Computed values

Compound, Space group, Case, measured, Functional, Remark, Result
Al2 In3 P5, I4̄m2, +1% (001) biaxial strain, -, PBEsol, -, volume 23.5 Å³/atom
N2 O1 Ta1 Y1, Fmm2, -, -, MACE-MPA-0 (machine-learned potential), -, lowest optical phonon at the zone centre (negative if imaginary) -126.3 cm⁻¹
Mg1 S1 Se1 Zn1, Pna2₁, -, -, r2SCAN, -, formation energy -1.23 eV/atom
Rh5Ni, P4/mmm, -, -, BEEF-vdW, without LO-TO splitting, highest zone-center phonon 243 cm-1
Al2 Ga2 Se3 Te3, Cm, -, -, vdW-DF3-opt2, -, volume 26.0 Å³/atom
Mo3 Nb4 Ti2, P3̄m1, -, -, PBEsol, -, elastic constant C33 261.7 GPa; elastic constant C44 60.10 GPa; Poisson's ratio (Hill average) 0.387; longitudinal speed of sound in a polycrystal 5.504 km/s; transverse speed of sound in a polycrystal 2.368 km/s; elastic Debye temperature 314.0 K
Lu1 Na1 O6 Sb2, R3, keeping the NaLuBi₂O₆ lattice, -, r²SCAN+D3(BJ)-ATM, without LO-TO splitting, highest zone-center phonon 657 cm-1
As1 B5 P3 Sb1, R3m, sheared by +1.8% between the [11̄00] and [0001] axes, -, r2SCAN, -, mean distance to the nearest neighbour 1.997 Å; shortest distance from P to its first shell of neighbours 1.920 Å; longest distance from P to its first shell of neighbours 2.045 Å
Co1 Ni1 Pt1 Sc3, I4/mmm, -, -, r2SCAN, -, magnetic moment 0.15 μB/atom
Ca1 O6 Te1 Ti1, P312, -, -, SevenNet-0 (machine-learned potential), -, bulk modulus 91 GPa
2H-VTe2, P63/mmc, -, -, r²SCAN+rVV10, -, magnetic moment 0.33 μB/atom
In1 N2 Sc1, I4₁/amd, -, -, PBEsol, -, lowest optical phonon at the zone centre (negative if imaginary) 140.6 cm⁻¹; mean electronic relative permittivity 9.540; mean lattice thermal conductivity at 300 K 12.13 W/(m K); lattice thermal conductivity across the c axis at 300 K 12.49 W/(m K); lattice thermal conductivity along the c axis at 300 K 11.39 W/(m K); mean lattice thermal conductivity at 300 K with a single isotope of each element 12.13 W/(m K)
Al1 As1 Ga2 Se3, Cm, -, -, PET-OMAD-S (machine-learned potential), -, formation energy -0.55 eV/atom
Na1 Sb1 Te2, R3m, -, -, PBEsol, -, elastic constant C13 18.75 GPa; elastic constant C33 52.71 GPa; elastic constant C44 10.24 GPa; Poisson's ratio (Hill average) 0.306; longitudinal speed of sound in a polycrystal 3.078 km/s; transverse speed of sound in a polycrystal 1.628 km/s
Ca1 Pt2 Ti1 Zr1, I4̄m2, -, -, rVV10, doubtful: it includes the strain energy of another functional's geometry, formation energy -0.76 eV/atom
strontium molybdate(IV) (SrMoO₃), C2/m, -, -, HSE06, doubtful, calculated band gap 0.00 eV
Al1 Ga1 Te3, Cmc2₁, -, -, rVV10, -, hole mass (harmonic mean over directions) 0.468 m_e; shear modulus (Hill average) 12.53 GPa; Young's modulus (Hill average) 33.09 GPa; highest zone-centre vibration of the computed cell 261.8 cm⁻¹; Poisson's ratio (Hill average) 0.321
Ir1 N2 Pb2 Rh1, Pmmm, -, -, HSE06, -, calculated band gap 0.00 eV
CuAl2-type iron digermanide, -, -, -, PBEsol, -, lowest optical phonon at the zone centre (negative if imaginary) 142.7 cm⁻¹
TiCu3Zn4, P4/mmm, -, -, SevenNet-l3i5 (machine-learned potential), doubtful: it relaxed to a cell whose proportions differ from the given one's by over 8%; without LO-TO splitting, highest zone-center phonon 234 cm-1
Hf2ZrN, Cmmm, "+2.4% uniaxial strain along [010], other dimensions held", -, optB88-vdW, -, density of states within about 0.2 eV of the Fermi level 0.490 states/eV per atom; mean Fermi velocity 3.629 10⁵ m/s
Se4 Sn1 Zn3, I4̄2m, -, -, PET-OMat-S (machine-learned potential), -, volume 27.0 Å³/atom
W2CuAl, Pmmm, -, -, r²SCAN+SOC, -, density of states within about 0.2 eV of the Fermi level 0.452 states/eV per atom
Lu2C3N6, R32, -, Lu2C3N6 (R-3c): highest zone-centre phonon 2080 cm⁻¹ (infrared), PBEsol, without LO-TO splitting, highest zone-center phonon 2069 cm-1